Formula; Space group; Case; lab value; Method; Remark; Result
MoO3; Pbcm; -; -; PET-OMAD-S (machine-learned potential); -; maximum phonon frequency at Γ (simulation cell) 992.4 cm⁻¹
InGa3Al2As6; Cm; -; -; DFT-HSE06; -; E_f -0.49 eV per atom
Mo2RhPt; P4/mmm; -; -; PET-OMAD-S (machine-learned potential); -; "VRH shear modulus G 157.3 GPa; Hill-averaged Young's modulus 395.6 GPa; second-order elastic constant C11 406.2 GPa; second-order elastic constant C12 232.1 GPa; second-order elastic constant C13 177.8 GPa; second-order elastic constant C33 463.9 GPa"
ZrRh2Cu; Fm-3m; -; -; SevenNet-l3i5 (machine-learned potential); -; E_f -0.60 eV per atom
CuAu-ordered GaAlAs2; -; at 4 GPa; -; GLLB-SC; -; calculated minimum vertical band gap 2.111 eV
Ni4Cu3; R3; -; -; PBEsol+SOC; -; calculated band-gap energy 0.00 eV
Pb6S3Se2Te; C2/m; -; -; SCAN; -; calculated band-gap energy 0.63 eV
NbWTi2C4; R3m; -; -; DFT-HSE06; -; average volume per atom 10.3 A^3/atom
Mg2AgAlSe4; I-42m; +2.4% biaxial strain in the (001) plane; -; DFT-HSE06; -; calculated band-gap energy 2.73 eV
HfZr3Se6Te2; P3m1; -0.75% biaxial strain in the (0001) plane; -; DFT (LDA); -; calculated band-gap energy 0.00 eV
Cs2VI3F; Immm; +3% uniaxial strain along [010]; -; HISS; -; average volume per atom 37.9 A^3/atom
CsRbH2I4; I422; -; -; DFT-PBEsol; -; θD from the mean sound velocity 105.4 K
W2Mo2Al3Pt; Cmm2; -; -; DFT-PBEsol; -; E_f -0.15 eV per atom
WRh3; I4/mmm; at 5 GPa; WRh3 (P63/mmc) at ambient pressure: volume 14.00 Å³/atom (diffraction); DFT-PBEsol; -; average volume per atom 13.7 A^3/atom
PtNiB2; Pmn21; -; -; DFT-PBEsol; -; electron-phonon resistivity at 300 K 35.1 μΩ-cm
ZnSiN2; R-3m; -; -; DFT-PBEsol; -; E_f -0.52 eV per atom
CaAgZnSi2; I-4m2; -1.5% biaxial strain in the (001) plane; -; PET-OMat-S (machine-learned potential); -; "strain energy 3.704 meV per atom; average in-plane stress (tensile positive) -2.140 GPa"
AuTlI2Br2; C2/c; -; -; DFT-r2SCAN; doubtful: it includes the strain energy of another functional's geometry; E_f -0.55 eV per atom
PdGaSn; F-43m; on the lattice of PdAlSn; -; DFT-HSE06; without LO-TO splitting; highest optical phonon frequency at Γ 174 cm⁻¹
MgVBr4; P2/m; -; -; r2SCAN+D3(BJ); -; "length of lattice vector a 6.216 Å; lattice parameter b 3.812 Å; unit-cell parameter c 6.572 Å; ρ_calc 4.211 g cm⁻³; nearest-neighbor distance averaged over all atoms 2.642 Å; average distance d_avg from Br to the 3 nearest atoms 2.651 Å"
Mg2Cd2ZnTe5; I-4m2; -; -; r2SCAN+rVV10; doubtful: it includes the strain energy of another functional's geometry; E_f -0.71 eV per atom
HfO2; Pa-3; -; -; vdW-DF3-opt2; -; maximum phonon frequency at Γ (simulation cell) 684.9 cm⁻¹
SrMgCu2Hg2; P-3m1; -; -; HSE12s; -; lowest zone-center optical phonon frequency (negative if imaginary) 47.36 cm⁻¹
SrAgBi; P63mc; -; -; rev-vdW-DF2; -; E_f -0.59 eV per atom
HfCu; P4/nmm; -; -; SOGGA; -; bulk modulus B0 142 GPa
stannite Cu2HgSnTe4; -; +2.25% biaxial strain in the (001) plane, other dimensions held; -; r2SCAN0; -; calculated band-gap energy 1.14 eV
In2Al3Sb5; R3m; -; -; DFT-r2SCAN; -; E_f -0.24 eV per atom
ZrPtGe; F-43m; -; -; PET-OMat-S (machine-learned potential); -; E_f -1.01 eV per atom
In2Al4N5P; P3m1; -; -; DFT-r2SCAN; -; E_f -0.81 eV per atom
β-SrBr2; Fm-3m; -; -; DFT-r2SCAN; -; "VRH shear modulus G 11.25 GPa; Hill-averaged Young's modulus 30.11 GPa; second-order elastic constant C11 63.49 GPa; second-order elastic constant C12 14.70 GPa; second-order elastic constant C44 6.30 GPa; maximum phonon frequency at Γ (simulation cell) 136.6 cm⁻¹"
CsAcTe2; R-3m; -; -; AK13; -; "mean electronic dielectric constant ε∞ 4.391; long-wavelength index of refraction (isotropic average) 2.096; optical anisotropy Δn (ne − no) -0.191"
Y5N4; R-3m; -; -; r2SCAN+D3(BJ)-ATM; -; E_f -1.80 eV per atom